First-principles data

formula, symmetry, case, expt., theory, remark, result
hexagonal close-packed Re, -, -, volume = 14.71 Å³/atom (diffraction), PW91, -, volume 14.9 Å³ per atom
In6AlSb2As5, Cm, -, -, r2SCAN, -, volume 29.3 Å³ per atom
NiFePBr, -, "sheet, +0.8% uniaxial strain in its plane, at right angles to a shortest lattice vector", -, optB88-vdW, -, density of states within about 0.2 eV of the Fermi level 0.629 states/eV per atom
GeTiO3, Pm-3m, -, -, r2SCAN, -, Poisson's ratio (Hill average) 0.300; longitudinal speed of sound in a polycrystal 8.094 km/s; transverse speed of sound in a polycrystal 4.324 km/s; elastic Debye temperature 638.1 K
CoPtCu, No. 107, at the lattice parameters of CoNiCu, -, LAK, -, density of states within about 0.2 eV of the Fermi level 0.554 states/eV per atom; mean Fermi velocity 5.059 10⁵ m/s; spin polarisation near the Fermi level -45.78 %; largest spin moment on one atom 1.999 μB
CdS, No. 186, -, CdS (F-43m): volume = 24.81 Å³/atom (diffraction), rev-vdW-DF2, -, volume 26.2 Å³ per atom
VN, P-6m2, on the lattice of WN, -, r2SCAN, doubtful, density of states within about 0.2 eV of the Fermi level 0.116 states/eV per atom
TaMoS4, No. 187, under biaxial strain of +3% in the (0001) plane, -, LDA, -, density of states within about 0.2 eV of the Fermi level 0.416 states/eV per atom